DFT results

fluorite-type ScH2 (Fm-3m)
functional: the RPA on formation and cohesion (on PBE's orbitals)
ACFDT-RPA formation energy: -0.68 eV/atom
atomisation energy per atom within the random phase approximation (RPA): 3.46 eV/atom
measured: formation enthalpy -201 kJ/mol

MgHgPb (#99)
functional: the RPA on formation and cohesion (on PBEsol's orbitals)
ACFDT-RPA formation energy: -0.15 eV/atom
atomisation energy per atom within the random phase approximation (RPA): 1.65 eV/atom

NaBaIrH6 (#216)
functional: the RPA on formation and cohesion (on PBE's orbitals)
ACFDT-RPA formation energy: -0.54 eV/atom
atomisation energy per atom within the random phase approximation (RPA): 3.18 eV/atom

ScS (P63/mmc)
functional: the RPA on formation and cohesion (on r2SCAN's orbitals)
ACFDT-RPA formation energy: -2.06 eV/atom
atomisation energy per atom within the random phase approximation (RPA): 5.39 eV/atom
measured: ScS (Fm-3m): formation enthalpy -413 kJ/mol (powder, 298 K, mass-loss Knudsen effusion)